{"compound": "Fe13Sn3", "space_group": "Pm-3m, #221", "method": "DFT (r2SCAN)", "formation energy from the elements [eV/atom]": 0.1}
{"compound": "Pb2Hg2STe3", "space_group": "C2/m, #12", "method": "DFT (PBEsol)", "electronic density of states near the Fermi level (within about 0.2 eV) [states/eV per atom]": 0.320}
{"compound": "InAlPSb", "space_group": "P21/m", "method": "SG4", "remark": "doubtful: it includes the strain energy of another functional's geometry", "formation energy from the elements [eV/atom]": -0.1}
{"compound": "fcc argon", "space_group": "Fm-3m, #225", "system": "at 6 GPa", "method": "HSE06+D3", "calculated minimum direct band gap [eV]": 11.08, "hole effective mass (harmonic mean over directions) [m_0]": 1.449, "experiment": "Ar (Fm-3m) at ambient pressure: band gap = 14.2 eV (exciton series limit in absorption and reflection)"}
{"compound": "Sc3RhCo2", "space_group": "I4/mmm, #139", "system": "I4/mmm order with 56% unlike pairs", "method": "PET-OMat-S (machine-learned potential)", "atomic volume [Å³ per atom]": 16}
{"compound": "Pd2Pt2Al", "space_group": "I4/mmm", "method": "DFT (r2SCAN)", "electronic density of states near the Fermi level (within about 0.2 eV) [states/eV per atom]": 0.903}
{"compound": "PtNi", "space_group": "Pmmn, #59", "system": "-1% uniaxial strain along [001]", "method": "DFT (PBEsol)", "longest Pt bond length in the first coordination shell [Å]": 2.726, "mean strain normal to the load axis [%]": 0.368}
{"compound": "SnZnO2", "space_group": "P2_1/m, #11", "system": "at 5 GPa", "method": "HSE06@PBE", "remark": "doubtful", "calculated minimum direct band gap [eV]": 1.869}
{"compound": "LaMnGe", "space_group": "P4/nmm, #129", "system": "+1% uniaxial strain along [001]", "method": "DFT (LDA)", "atomic volume [Å³ per atom]": 20}
{"compound": "Ge5SnS5Te", "space_group": "P3m1", "method": "BEEF-vdW", "formation energy from the elements [eV/atom]": -0.2}
{"compound": "CrFeIr2", "space_group": "Pmmm, #47", "method": "DFT (PBEsol)", "remark": "doubtful: it relaxed to a cell whose proportions differ from the given one's by over 8%", "net spin moment [μB per atom]": 0.5}
{"compound": "Tl2GeSe3", "space_group": "P-1, #2", "method": "DFT (r2SCAN)", "hole effective mass (harmonic mean over directions) [m_0]": 0.674}
{"compound": "Mn3Si (trimanganese silicide)", "space_group": "Fm-3m, #225", "system": "+1% biaxial strain in the (001) plane", "method": "MVS", "electronic density of states near the Fermi level (within about 0.2 eV) [states/eV per atom]": 0.677, "mean Fermi speed [10⁵ m/s]": 1.907, "spin polarisation of the electronic states near the Fermi level [%]": 56.00, "largest atomic spin magnetic moment [Bohr magnetons]": 2.660, "experiment": "unstrained Mn3Si (Fm-3m): ordered moment = 1.72 μB (single crystal, for Mn, single-crystal neutron diffraction)"}
{"compound": "Pb3CdSe4", "space_group": "I4/mmm, #139", "system": "at 6 GPa", "method": "DFT (LDA)", "atomic volume [Å³ per atom]": 24}
{"compound": "Cd4S2SeTe", "space_group": "P3m1, #156", "system": "-3% uniaxial strain along [0001]", "method": "Stillinger-Weber (force field)", "remark": "without LO-TO splitting", "highest optical phonon frequency at Γ [1/cm]": 364}
{"compound": "Sc2Ge2O5", "space_group": "P-3m1, #164", "method": "GW (G0W0@r²SCAN)", "strong optical absorption onset E_onset at 10 μm⁻¹ [eV]": 1.696, "reflectance (589 nm) [%]": 21.88, "n at 589 nm": 2.667, "optical extinction coefficient at a wavelength of 589 nm": 0.458, "n at 193 nm": 2.502, "optical extinction coefficient at a wavelength of 193 nm": 2.007}
{"compound": "V2WSi6", "space_group": "C222, #21", "system": "-2% uniaxial strain along [001]", "method": "DFT (PBEsol)", "atomic volume [Å³ per atom]": 13}
{"compound": "Zr3TiPd12", "space_group": "P-3m1, #164", "method": "SevenNet-0 (machine-learned potential)", "atomic volume [Å³ per atom]": 16}
{"compound": "Ba6SSe3Te2", "space_group": "C2/m, #12", "method": "PET-OMat-S+D3(BJ) (machine-learned potential)", "compression modulus [GPa]": 36}
{"compound": "SnPb4S3Se2", "space_group": "I4/mmm, #139", "method": "DFT (r2SCAN)", "electron effective mass m* [m_0]": 0.15}
{"compound": "CsMnOsO6", "space_group": "P-31m", "method": "BEEF-vdW", "remark": "doubtful: it includes the strain energy of another functional's geometry", "formation energy from the elements [eV/atom]": -1.3}
{"compound": "Al4Zr3C6", "space_group": "R-3m", "method": "DFT (r2SCAN)", "length of lattice vector a [Å]": 3.339, "c-axis lattice parameter [Å]": 49.16, "calculated density [g cm⁻³]": 4.760, "average distance from each atom to its closest neighbor [Å]": 2.129}
{"compound": "BaSr2CdTe4", "space_group": "P2/m", "method": "optB88-vdW", "remark": "doubtful: it includes the strain energy of another functional's geometry", "formation energy from the elements [eV/atom]": -1.4}
{"compound": "CsScMnI6", "space_group": "P312, #149", "system": "-3% biaxial strain in the (0001) plane", "method": "DFT (PBEsol)", "calculated bandgap energy [eV]": 1.5}
{"compound": "K4WO5", "space_group": "I4, #79", "system": "+2% biaxial strain in the (110) plane", "method": "hybrid DFT (HSE06)", "calculated bandgap energy [eV]": 4.6}
{"compound": "Y3Cu4As4", "space_group": "Immm, #71", "method": "DFT (r2SCAN)", "calculated density [g cm⁻³]": 6.745, "average distance from each atom to its closest neighbor [Å]": 2.550, "length of lattice vector a [Å]": 3.908, "b-axis lattice constant [Å]": 4.016, "c-axis lattice parameter [Å]": 25.75, "average Cu-site bond length (first coordination sphere) [Å]": 2.406}
{"compound": "Ti4InPbN2", "space_group": "P-6m2, #187", "system": "on the lattice of Ti4InGeN2", "method": "optB88-vdW", "electronic density of states near the Fermi level (within about 0.2 eV) [states/eV per atom]": 0.683}
{"compound": "Cu2CdPbS3Te", "space_group": "Cm", "method": "DFT (PBEsol)", "Debye temperature derived from elastic moduli [K]": 204.7}
{"compound": "Ti2Si", "space_group": "I4/mcm", "method": "SCAN", "remark": "doubtful: it includes the strain energy of another functional's geometry", "formation energy from the elements [eV/atom]": -0.7}
{"compound": "AgCu2PbSe4", "space_group": "I-42m, #121", "method": "DFT (LDA)", "remark": "doubtful: it includes the strain energy of another functional's geometry", "formation energy from the elements [eV/atom]": 0.0}
{"compound": "CuYS2", "space_group": "P-4m2, #115", "method": "PET-OMat-S (machine-learned potential)", "atomic volume [Å³ per atom]": 23, "experiment": "CuYS2 (Pnma): volume = 21.06 Å³/atom (diffraction)"}
{"compound": "CoPd5C2", "space_group": "C2, #5", "method": "MACE-MPA-0 (machine-learned potential)", "polycrystalline shear modulus in the Voigt-Reuss-Hill approximation [GPa]": 33.74, "E_VRH [GPa]": 93.71, "Poisson's ratio νH in the Hill approximation": 0.389, "longitudinal sound speed in the polycrystalline material [km/s]": 4.334, "transverse elastic wave velocity in the polycrystal [km/s]": 1.849, "Debye temperature derived from elastic moduli [K]": 265.1}